Simulation summary

Calculations on neutral interstitial H (H_i) in wurtzite BAs (36 atoms/cell) with GGA-PBEsol (remark: doubtful) yield a net spin magnetisation per cell of 0.195 μB and a highest spin magnetic moment among all atomic sites of 0.044 μB.

With GGA-PBE, we obtain for a neutral C vacancy (V_C) in YNbC2 (R-3m, #166) (28-atom cell, μ_i = μ_i(pure element)) a ΔE_f of 0.10 eV.

With r²SCAN, we obtain for zinc-blende ZnS (F-43m, #216) a calculated minimum direct band gap of 2.804 eV. Experimentally, it has a band gap of 3.68 eV (zinc blende, direct, bulk).

With GGA-PBE, we obtain for hexagonal InN(11-20) (7.1 Å thin film) a calculated minimum direct band gap of 0.619 eV. Experiment gives bulk InN (P63mc) a band gap of 0.7 eV (photoluminescence).

Calculations on NaYS2(11-20) (R-3m, #166) (6.0 Å thin film) with GGA-PBE yield an electron affinity of 2.86 eV.

With GGA-PBE, we obtain for W2Mo5(001) (C2/m, #12) (10.5 Å thin film) a work function Φ of 3.83 eV.

With GGA-PBEsol, we obtain for a thin (101)-oriented layer of Ni2TlS2 (approximately 7 Å thick) a density of states within about 0.2 eV of the Fermi energy of 0.957 states/eV per atom.

Calculations on the (110) surface of RuFe2Pd (P4/mmm) (6.3 Å film) with GGA-PBEsol (remark: not the ground state) yield a net magnetic moment μ of 1.85 Bohr magnetons per atom.

Calculations on As substituting for Ge in PtGe2 (Pnnm) (1 in 16) with GGA-PBEsol yield a density of states within about 0.4 eV of the Fermi energy of 0.349 states/eV per atom.

Calculations on the (11-20) surface of B2NP (P3m1) (4.3 Å film) with GGA-PBE (remark: doubtful: it includes the strain energy of another functional's geometry) yield a surface formation energy of 0.40 J m-2.

With PBE+D3, we obtain for ZnSnCTe (R3m, #160) a density of states within about 0.2 eV of the Fermi energy of 0.118 states/eV per atom.

With GGA-PBEsol, we obtain for Ta2AsP(010) (Imm2, #44) (5.1 Å thin film) a density of states within about 0.2 eV of the Fermi energy of 0.815 states/eV per atom.

With PBE+D3, we obtain for a 2D form of AlP an ionization potential (IP) of 5.25 eV.

Calculations on Li6SbAs(10-10) (R-3m, #166) (6.5 Å thin film) with HSE06@PBE yield a calculated bandgap energy of 1.08 eV.

With GGA-PBE, we obtain for InGa2As3(010) (Imm2, #44) (18.7 Å thin film) an ionization potential (IP) of 4.87 eV.

With PW91, we obtain for the (11-20) surface of TaNbC2 (P-6m2) (6.2 Å film) a work function Φ of 4.17 eV.